Simulation summary

SrPdZnSi<sub>2</sub> [I-4m2] by DFT (PBE) → mean atomic volume 18.8 Å3/atom
wurtzite ZnS [P63mc], (11-20) surface, 5.8 Å film by HSE06@PBE → computed smallest valence-to-conduction band gap at the same k-point 3.839 eV [measured: bulk ZnS (2H, P63mc): band gap = 3.91 eV (2 K, gap at Gamma)]
RbLi6BiO6 [R-3m, rhombohedral], neutral missing O atom, supercell size: 28 atoms, reference: pure elements by DFT (PBE) (remark: doubtful) → energy of formation 3.08 eV
PbZrS<sub>3</sub>(010) [Pnma], 7.4 Å slab by DFT-LDA → mean nearest-neighbour distance 2.450 Å, slab thickness between the outermost nuclei 6.194 Å, smallest interatomic separation 2.352 Å
RhCo [Amm2] by MACE-MPA-0 (machine-learned potential) → K<sub>0</sub> 223 GPa
hexagonal GaP(11-20), 9.6 Å slab by HSE06@PBE → computed smallest valence-to-conduction band gap at the same k-point 2.589 eV [measured: GaP (wurtzite, P63mc): band gap = 2.13 eV (nanostructure, 4 K)]
Sc3AlN4 [C2/m], neutral Sc vacancy (site 1 of 2), 32-atom cell by DFT (PBE) → avg. 1NN radial relaxation around the defect (+ outward, − inward) 0.117 Å, maximum atomic displacement in the host lattice 0.134 Å
HfOs [Pm-3m] by DFT (PBEsol) → average DOS within approximately ±0.2 eV of the Fermi level 0.144 states/eV per atom
ordered Si<sub>0.5</sub>Ge<sub>2.5</sub>N<sub>4</sub> [Pm], aluminum replacing germanium (site 5 of 5), 1/10 substitution by HSEsol (remark: doubtful: the k-mesh, or the interpolation on it, may be too coarse) → computed widest band gap in the vicinity of the Fermi level 2.925 eV, total magnetic moment per cell 0.002 μ_B, maximum local spin moment 0.230 μ_B
Pb2HfTiO6 [Cm], neutral O vacancy (next to 1 Hf), 30-atom cell by HSE06 hybrid DFT → computed widest band gap in the vicinity of the Fermi level 1.626 eV, computed gap between the highest occupied and lowest unoccupied levels 1.516 eV
Sc2YN3 [I4/mmm], (110) surface, 9.3 Å film by DFT (PBE) → average DOS within approximately ±0.2 eV of the Fermi level 0.015 states/eV per atom
TaGe<sub>2</sub> [P3<sub>2</sub>12], neutral germanium on the tantalum site, in the tantalum-rich limit, using a cell of 27 atoms by DFT (PBE) → energy of formation 3.43 eV